DFT results

PBEsol run on M'-erbium tantalate finished: net magnetization = 0.50 Bohr magnetons per atom
r²SCAN run on NaCrF6 (Fm-3m, no. 225) finished: net magnetization = 0.12 Bohr magnetons per atom
LDA+U run on TiMnO3 (R3c), at 5 GPa finished: net magnetization = 0.00 Bohr magnetons per atom
BEEF-vdW run on Ni3Cd (I4/mmm, no. 139), lattice parameters set to Ni3Zn values finished: net magnetization = 0.20 Bohr magnetons per atom
BEEF-vdW run on Mo2Re2FeCoGa2 (P-4m2, no. 115) finished: net magnetization = 0.08 Bohr magnetons per atom
r²SCAN run on Fe2CoGe (P4/mmm, no. 123) finished: net magnetization = 1.83 Bohr magnetons per atom [expt.: Fe2CoGe (F-43m): saturation moment per atom = 1.35 μB (polycrystal, 5 K, SQUID magnetometry at 5 T)]
vdW-DF-cx run on Fe2InSi (P4/mmm, no. 123), FM finished: net magnetization = 0.32 Bohr magnetons per atom
r²SCAN run on Fe3Al (Fm-3m), -0.75% uniaxial strain along [110] (remark: doubtful: the cells may differ in a second way, such as a distortion that only some of them made, so their differences needn't come from the stated change) finished: net magnetization = 1.85 Bohr magnetons per atom [expt.: unstrained Fe3Al (Fm-3m): saturation moment per atom = 1.3 μB]
r²SCAN run on FeCo3Pt (P2_1/m, no. 11) finished: net magnetization = 1.79 Bohr magnetons per atom
HSE06 run on Ba4HfSn2RuO12 (R-3m, no. 166) finished: net magnetization = 0.10 Bohr magnetons per atom
PBEsol+SOC run on V2TeSe6 (P-31m, no. 162) finished: net magnetization = 0.23 Bohr magnetons per atom
HSE12s run on ordered Fe3Ga0.5Al0.5 (P4/mmm, no. 123) finished: net magnetization = 2.21 Bohr magnetons per atom
TM run on Pt2PdFe9 (P4/mmm, no. 123), -1.5% strain along [001], no Poisson relaxation finished: net magnetization = 2.10 Bohr magnetons per atom
r²SCAN run on TbAgS2 (R-3m, no. 166) finished: net magnetization = 1.50 Bohr magnetons per atom
PBEsol run on L12-ordered CoPt3, tetrahedral spin order finished: net magnetization = 0.00 Bohr magnetons per atom [expt.: Co0.25Pt0.75 (Pm-3m): saturation moment per atom = 0.7 μB]
PBEsol+U run on ErZrCo2 (Fm-3m, no. 225) (remark: doubtful: the run may have ended in a false, metastable or unconverged electronic or spin state) finished: net magnetization = 0.99 Bohr magnetons per atom
TM run on Heusler MnCo2Si (Fm-3m), -1.2% biaxial strain in the (001) plane finished: net magnetization = 1.25 Bohr magnetons per atom [expt.: unstrained MnCo2Si (L21, Fm-3m): saturation moment per atom = 1.2 μB (polycrystal, bulk sample)]
PBEsol run on HfCrNb2C4 (C2/m, no. 12), FM finished: net magnetization = 0.22 Bohr magnetons per atom
r²SCAN+rVV10 run on VSnS3Se (Pm, no. 6), lattice parameters set to TaSnS3Se values finished: net magnetization = 0.17 Bohr magnetons per atom
r²SCAN+rVV10 run on HfVSeTe3 (Pm, no. 6) finished: net magnetization = 0.24 Bohr magnetons per atom
HSE06 run on LuNi2TaO6 (R3, no. 146) finished: net magnetization = 0.00 Bohr magnetons per atom
optPBE-vdW run on Mn2Pt3Ni5 (P4/mmm, no. 123) finished: net magnetization = 0.98 Bohr magnetons per atom
r²SCAN run on Ag2NiPbO4 (P2/m, no. 10), lattice parameters set to Na2NiPbO4 values finished: net magnetization = 0.24 Bohr magnetons per atom
PBEsol run on PtNi7 (Cmmm, no. 65) finished: net magnetization = 0.60 Bohr magnetons per atom